{"formula": "Si5CSn4", "sg": "R3m", "case": "(11-20) in-plane biaxial strain of -0.5%", "xc": "GFN1-xTB (tight binding)", "energy relative to the unstrained cell [meV/atom]": 0.156, "mean in-plane stress, positive in tension [GPa]": -0.342}
{"formula": "YCuSi", "sg": "P4/nmm", "xc": "PET-OMat-S (machine-learned potential)", "volume [Å³/atom]": 18.4, "lab value": "YCuSi (P63/mmc): volume 18.49 Å³/atom (diffraction)"}